First-principles data

formula; symmetry; system; theory; result; expt.
rhombohedral InLaOP; No. 166; (01-12) surface, top layer In, then P, from the bulk band edges; HSE; ionization potential 4.39 eV; -
monoclinic strontium monoaluminate; No. 5; (001) surface, top layer O, then Sr, from the bulk band edges; HSE; ionization potential 6.76 eV; -
monoclinic K4Mo2O6S2·3H2O; No. 15; (001) surface, top layer OH, then K; r²SCAN; surface energy per unit area 0.24 J/m^2; -
1T-nickel ditelluride; -; (01-11) surface, top layer Te, then Ni; r2SCAN+rVV10; E_vac − EF 4.87 eV; NiTe2 (P-3m1): work function 4.5 eV (single crystal, (0001) face, 300 K, low-energy cutoff in two-photon photoemission)